- Bi2Sc2O in P4/mmm, at 8 GPa: OFR2 V/N 19.8 Å³ per atom
- TaPt2S3Se3 in Cm: vdW-DF-C09 (remark: doubtful: it includes the strain energy of another functional's geometry) E_f -0.59 eV/atom
- AgCuIn in P-6m2: LDA (VWN) computed bandgap 0.00 eV
- V4RhPt in F-43m: PBEsol V/N 13.2 Å³ per atom
- CaY2ZrO6 in R3, +4.5% [0001]/[11-20] shear strain: PBEsol (remark: doubtful) direction-averaged hole mass m_h (harmonic mean) 2.540 m_0
- Cu2Ag in I4/mmm: PET-OMat-S (machine-learned potential) V/N 13.8 Å³ per atom
- Ag2HfWO6 in R3: HSE06 computed bandgap 3.63 eV
- TaIrSi in Pnma: r2SCAN electronic density of states near the Fermi level (within about 0.4 eV) 0.266 states/eV per atom, arithmetic mean of the Voigt and Reuss shear moduli 139.6 GPa, isotropic Young's modulus in the Voigt–Reuss–Hill (VRH) scheme 358.9 GPa, Poisson's ratio (Hill) 0.285, longitudinal wave velocity of the polycrystalline aggregate 5.540 km/s, speed of sound (shear waves, polycrystal) 3.036 km/s
- UCo2P2 in P4/nmm: LDA electronic density of states near the Fermi level (within about 0.2 eV) 1.586 states/eV per atom, spin polarization P close to the Fermi level 69.19 %, largest local magnetic moment (spin contribution) 1.240 Bohr magnetons
- HfCo4Zn2Ge in P4/mmm: r2SCAN electronic density of states near the Fermi level (within about 0.2 eV) 0.375 states/eV per atom, arithmetic mean of the Voigt and Reuss shear moduli 85.76 GPa, isotropic Young's modulus in the Voigt–Reuss–Hill (VRH) scheme 224.1 GPa, elastic stiffness constant C11 317.4 GPa, elastic stiffness constant C12 95.47 GPa, elastic stiffness constant C13 168.1 GPa
- PbSiP2 in I-42d: LDA computed bandgap 0.00 eV
- Ag7Cu in P4/mmm, +2% (110) biaxial strain, out-of-plane dimension fixed: MACE-MPA-0 (machine-learned potential) total energy per atom referenced to zero strain 7.208 meV per atom, avg. in-plane stress (+ = tension) 3.134 GPa
- C6H9N5Pd in P-1: rVV10 V/N 9.8 Å³ per atom [observed: volume 10.02 Å³/atom (150 K, diffraction)]
- RaCrS2 in P4/nmm: HSE06 (remark: doubtful: it includes the strain energy of another functional's geometry) E_f -1.57 eV/atom
- InB3NP3 in Pm, at 3 GPa: GFN1-xTB (tight binding) electronic density of states near the Fermi level (within about 0.2 eV) 0.160 states/eV per atom
- LiBa2CuO4 in P4/mmm, on the lattice of LiSr2CuO4: PBEsol bulk modulus B_0 163 GPa
- Ta4Mo3 in I4/mmm: PET-MAD-S 1.6 (machine-learned potential) elastic stiffness constant C44 70.24 GPa, Poisson's ratio (Hill) 0.307, longitudinal wave velocity of the polycrystalline aggregate 4.467 km/s, speed of sound (shear waves, polycrystal) 2.357 km/s, Debye temperature derived from elastic moduli 305.0 K
- SrCaO2 in P-3m1, P-3m1-ordered, unlike-pair fraction 38%: AM05 (remark: doubtful: it includes the strain energy of another functional's geometry) energy measured from that of the P-3m1 ordering with an unlike-pair fraction of 25% -0.523 meV per atom
- HfV2In in P4/mmm: PET-OMat-S (machine-learned potential) (remark: not the ground state) bulk modulus B_0 108 GPa
- Ni5Sn in Cmmm, +1% isotropic strain within the (001) plane: r2SCAN distance from Ni to its farthest first-shell neighbor 2.639 Å, out-of-plane strain ε_⊥ for the (001) orientation -1.365 %
- Cu3HgZn in C2/c: HSE06 electronic density of states near the Fermi level (within about 0.2 eV) 0.224 states/eV per atom
- Ca3PdGa3Ge2 in P-62m, +3% biaxial strain in the (0001) plane, other dimensions held: vdW-DF-cx electronic density of states near the Fermi level (within about 0.2 eV) 0.334 states/eV per atom
- HfNi6Zn in P-6m2: OFR2 electronic density of states near the Fermi level (within about 0.2 eV) 1.010 states/eV per atom, spin polarization P close to the Fermi level -32.71 %, largest local magnetic moment (spin contribution) 0.126 Bohr magnetons
- Zr3Se5Te in R3: vdW-DF-cx (remark: doubtful: it includes the strain energy of another functional's geometry) E_f -1.34 eV/atom